Simulation summary

Compound & Symmetry & System & Functional & Remark & Result & experimental value \\
\hline
InScO₃ & No. 155 & under biaxial strain of -1.5% in the (0001) plane & MACE-MPA-0 (machine-learned potential) & - & V/N 12.4 Å3/atom & - \\
Cd4HgS5 & I-4m2 & +1.5% shear strain between [100] and [001] & PBE & - & average nearest-neighbor distance 2.570 Å; shortest Hg–X distance (X in the first shell) 2.593 Å; longest Hg–neighbour distance in the first coordination sphere 2.594 Å & - \\
ζ-Mn2N & Pbcn & +2.4% uniaxial strain along [001] & PBEsol & - & net magnetic moment μ 1.38 μ_B/atom & - \\
Ga2TeSe & P63mc & -3% biaxial strain in the (0001) plane & LDA & - & E_strain 17.03 meV atom⁻¹; ⟨σ_∥⟩ (tension positive) -3.604 GPa & - \\
ordered Sn₀.₂₅Ge₀.₇₅Se & No. 8 & - & SevenNet-l3i5 (machine-learned potential) & - & V/N 25.1 Å3/atom & - \\
MoWTa₂P₄ & No. 156 & - & SevenNet-l3i5 (machine-learned potential) & - & V/N 15.3 Å3/atom & - \\
GaAg₂Tb & No. 225 & ε_[001] = -2.4%, uniaxial & PBEsol & - & V/N 19.1 Å3/atom & - \\
wurtzite GaN & P63mc & +2% biaxial strain in the (0001) plane & GFN1-xTB (tight binding) & - & V/N 13.4 Å3/atom & unstrained GaN (P63mc): volume 11.52 Å³/atom (diffraction) \\
Zn₂CdMgS₄ & No. 156 & - & r2SCAN & - & electron band mass 0.21 m0 & - \\
CuI & No. 156 & under biaxial strain of -2% in the (0001) plane & MACE-MPA-0+D3(BJ) (machine-learned potential) & - & E_strain 5.178 meV atom⁻¹; ⟨σ_∥⟩ (tension positive) -1.728 GPa & - \\
V₄Ta₂HfN₇ & No. 12 & - & SevenNet-0 (machine-learned potential) & - & ΔE_f -1.14 eV/atom & - \\
V₃Li₂TeO₈ & No. 186 & - & PBE+U & - & V/N 11.2 Å3/atom & - \\
Ta₂CP & No. 194 & - & PBEsol & - & C33 446.7 GPa; C44 221.4 GPa; Poisson's ratio (Voigt–Reuss–Hill average) 0.239; longitudinal wave velocity of the polycrystalline aggregate 6.093 km/s; polycrystalline shear wave velocity 3.568 km/s; Debye temperature from elastic constants 497.9 K & - \\
WS3 & Cmce & - & PBE & - & ΔE_f -0.35 eV/atom & - \\
NbTi₄N₅ & No. 71 & - & vdW-DF2 & - & ΔE_f -1.78 eV/atom & - \\
NaCs₅Se₃ & No. 189 & - & PBEsol & - & V/N 44.1 Å3/atom & - \\
GaMnSe₂I & No. 10 & - & PBEsol & - & V/N 25.7 Å3/atom & - \\
PdK₂C₂ & No. 164 & under biaxial strain of -1.5% in the (10-10) plane & PET-OMAD-S (machine-learned potential) & - & E_strain 5.513 meV atom⁻¹; ⟨σ_∥⟩ (tension positive) -2.466 GPa & - \\
LiTaO3 & Cmcm & - & r2SCAN & - & V/N 14.0 Å3/atom & LiTaO3 (R3c): volume 10.56 Å³/atom (diffraction) \\
NbOS & - & 2D sheet & PBEsol & doubtful & WF 6.01 eV & - \\
CoGe & No. 221 & - & PBEsol & - & calculated density 9.111 g/cm^3; average nearest-neighbor distance 2.497 Å; lattice parameter a 2.884 Å; mean distance between the germanium site and the 8 closest atoms 2.497 Å & CoGe (Ni3Sn4 type, C2/m): density 8.24 g/cm³ (pycnometric) \\
SnTe₂ & No. 227 & - & HSE06 & - & calculated energy gap 0.00 eV & - \\
IrCaSi₃ & No. 107 & - & SevenNet-0 (machine-learned potential) & - & ΔE_f -0.65 eV/atom & - \\
ZnPbSSe & No. 123 & - & PBEsol & - & V/N 22.3 Å3/atom & - \\